tetragonal Pt₃Rh [P4/mmm], substitutional Cu on the Pt site (site 1 of 2), doped at 1 in 24, biaxially strained by +2.4% in the (001) plane by DFT-HSE06 (remark: doubtful: it includes the strain energy of another functional's geometry) → substitutional energy -0.46 eV
CsMg2Zn2As3 [P-4m2], neutral Mg vacancy, 32-atom cell, from the pure elements by DFT (LDA) (remark: doubtful: it includes the strain energy of another functional's geometry) → formation energy E_f 2.64 eV
orthorhombic PdNbGe [Pnma] by DFT-PBEsol → theoretical Eg 0.00 eV
Fe₈N, (101) thin film, thickness ≈ 8 Å, Al substituted for the outermost Fe by DFT-r2SCAN → work function φ 4.59 eV
tetragonal AuK₅I₄(001) surface [I4/mmm], film thickness 17.3 Å by DFT-HSE06 → ionisation energy 5.42 eV
InGa2TeSe2 [Cm], sheet, 2 layers by r2SCAN+D3(BJ) (remark: doubtful) → electron affinity 3.84 eV
rhombohedral Ni₇RhYMg₃ [R3m] by DFT-r2SCAN → density of states N(E) averaged over approximately EF ± 0.4 eV 0.875 states/eV per atom
rhombohedral Au₃Pt(112̄0) surface [R3̄m], film thickness 7.1 Å by DFT-r2SCAN → theoretical Eg 0.00 eV
dittmarite-type KH₂MnPO₅(100) surface, film thickness 5.7 Å by DFT-HSE06 (remark: not the ground state) → theoretical Eg 4.17 eV
monoclinic Cu₆Pd₆Ca [C2/m] by r2SCAN+SOC → density of states N(E) averaged over approximately EF ± 0.4 eV 0.341 states/eV per atom
BaZn2Si2 [I4/mmm], (100) surface, 6.7 Å film by BEEF-vdW → work function φ 3.78 eV
orthorhombic VCu₂RbS₄ [Ama2], substitutional K on the Rb site, 1 in every 4 substituted by mBEEF → theoretical widest band gap in the vicinity of the Fermi level 1.369 eV, theoretical occupied-unoccupied gap 1.369 eV; vs expt.: undoped VCu2RbS4 (Ama2): band gap = 1.45 eV (optical measurement)